At the LDA level, RaAuSeF [No. 129] (-1.5% biaxial strain in the (110) plane) (remark: doubtful: the gap is so narrow that the bands may be crossed or inverted) shows a calculated band gap E<sub>g</sub> of 0.03 eV. According to LDA, hcp Fe (-1.5% biaxial strain in the (11-20) plane) has a minimum optical phonon frequency ω<sub>min</sub> at the Γ point (imaginary modes negative) of 262.4 cm^-1. At the sX-LDA level, KSrI3 [Cmcm] (at 4 GPa) shows a calculated smallest valence-to-conduction band gap at the same k-point of 4.261 eV. According to HSE03, rhombohedral BaBiO<sub>3</sub> (remark: doubtful: the cell's symmetry or starting geometry may have kept it from a lower structure) has a calculated band gap E<sub>g</sub> of 0.61 eV. At the r2SCAN level, Y<sub>4</sub>Se<sub>3</sub>S<sub>3</sub> [No. 26] shows a V/N of 23.3 Å³/atom. At the optB88-vdW level, In<sub>2</sub>TeSe [No. 99] shows a V/N of 29.6 Å³/atom. At the PET-MAD-S 1.6 (machine-learned potential) level, Rb2NaInI3Cl [Pm] shows a V/N of 40.7 Å³/atom. At the SCAN+rVV10 level, HfS [No. 194] (on the lattice of TiS) shows a calculated band gap E<sub>g</sub> of 0.00 eV. According to r²SCAN+D3(BJ)-ATM, K3TlF4 [Pm-3m] has a calculated band gap E<sub>g</sub> of 3.93 eV. According to r2SCAN, SbInO<sub>3</sub> [No. 161] (remark: doubtful) has a V/N of 15.8 Å³/atom. At the PET-OMAD-S (machine-learned potential) level, TaW<sub>2</sub>Mo<sub>5</sub> [No. 139] shows a compression modulus of 259 GPa. At the SevenNet-l3i5 (machine-learned potential) level, W3Rh2Pt [P3m1] shows an E<sub>form</sub> of -0.11 eV atom⁻¹. At the GLLB-SC level, anatase HfO<sub>2</sub> [No. 141] (+1% uniaxial strain along [001]) shows a calculated smallest valence-to-conduction band gap at the same k-point of 7.881 eV. When unstrained HfO2 (monoclinic, P21/c) is measured, the smallest direct gap is 5.61 eV (powder, 300 K, diffuse reflectance). According to r2SCAN, Ge<sub>2</sub>MnSe<sub>4</sub> [No. 166] (at 3 GPa) has a calculated band gap E<sub>g</sub> of 0.00 eV. According to HISS+SOC, Hg<sub>2</sub>Zn<sub>3</sub>S<sub>3</sub>Se<sub>2</sub> [No. 160] has a V/N of 22.9 Å³/atom. At the PBEsol level, Au shows a N(E) within ~0.2 eV of E<sub>F</sub> of 0.284 states/eV per atom, an average band velocity magnitude at E<sub>F</sub> of 13.37 10⁵ m/s, an isotropically averaged Drude plasma energy of 8.929 eV and a (ρλ)_avg over directions of 8.362 10⁻¹⁶ Ω m². Measurements on it find a plasma energy of 9.03 eV (Drude fit by eye to infrared optical constants). According to PBEsol+DMFT, ZnMoN<sub>2</sub> [No. 194] (+0.75% biaxial strain in the (10-10) plane) has a largest paramagnetic-state d-shell local moment at long times of 0.041 μ_B and a largest instantaneous d-shell magnetic moment of 1.656 μ_B. According to r2SCAN, SrSi4O9 [P-6c2] has a low-frequency dielectric constant of 8.7. At the rVV10 level, BiInSb2S6 [R3m] (remark: without LO-TO splitting) shows a top zone-centre optical mode of 267 cm^-1. According to DD-r²SCANH, SrCaAuSb [No. 216] has a calculated smallest valence-to-conduction band gap at the same k-point of 0.929 eV. At the r2SCAN level, RbKLi<sub>2</sub>Se<sub>2</sub> [No. 99] (-3% biaxial strain in the (110) plane) shows an elastic strain energy of 9.023 meV atom⁻¹ and an average in-plane normal stress (+ tensile, − compressive) of -2.022 GPa. At the r2SCAN level, Ca<sub>2</sub>Pd<sub>3</sub>Ga [No. 166] shows a V/N of 18.7 Å³/atom. At the HSE06 level, TiZrW<sub>2</sub>Si<sub>2</sub> [No. 107] shows a N(E) within ~0.2 eV of E<sub>F</sub> of 0.354 states/eV per atom. According to optB88-vdW, SnHgS2 [R3m] has a V/N of 27.4 Å³/atom. At the BEEF-vdW level, NiAsS [Pmn21] shows a N(E) within ~0.2 eV of E<sub>F</sub> of 0.619 states/eV per atom. According to r2SCAN, YLu<sub>2</sub>TaO<sub>7</sub> [No. 63] has a low-frequency dielectric constant of 54.0. At the vdW-DF2 level, Na<sub>4</sub>Ta<sub>3</sub>NbO<sub>12</sub> [No. 229] (remark: doubtful) shows an effective mass of electrons of 0.45 m₀. According to WC, Cr2Ru3Ir3 [Fmmm] has a total magnetic moment per atom of 0.17 μB per atom. According to HSE06, Pt<sub>2</sub>CdB [No. 164] has a minimum optical phonon frequency ω<sub>min</sub> at the Γ point (imaginary modes negative) of 66.54 cm^-1. At the HSE06 level, BaTa2P2 [I4/mmm] shows a minimum optical phonon frequency ω<sub>min</sub> at the Γ point (imaginary modes negative) of 77.09 cm^-1. According to r2SCAN, Sn2Ge3 [R3m] has a length of lattice vector a of 4.275 angstrom, a c lattice constant of 52.34 angstrom, a density ρ of 5.475 g cm⁻³ and a mean nearest-neighbour distance of 2.564 angstrom. At the PBEsol level, ScZrSnN [No. 164] shows an elastic stiffness c33 of 250.8 GPa, an elastic stiffness c44 of 85.56 GPa, a Hill-averaged Poisson ratio of 0.246, a longitudinal sound velocity v<sub>l</sub> (polycrystalline) of 6.052 km s⁻¹, a polycrystalline shear wave velocity of 3.513 km s⁻¹ and an elastic Debye temperature θ<sub>D</sub> of 454.2 K.